Computed values

* Zn3K2CsAs3 (P-62m): HSEsol E_f -0.52 eV per atom
* corundum-type Nb2Mg4O9: r2SCANh E_f -3.02 eV per atom; vs experiment: formation enthalpy -4424 kJ/mol, or -3.057 eV/atom (powder, DSC heat of reaction of MgO with Nb2O5)
* NaHSe (Ama2): r2SCAN+rVV10 E_f -0.68 eV per atom; vs experiment: NaHSe (II, R-3m): formation enthalpy -27.8 kcal/mol
* AlCu3Pa2 (P63/mmc): r²SCAN E_f -0.12 eV per atom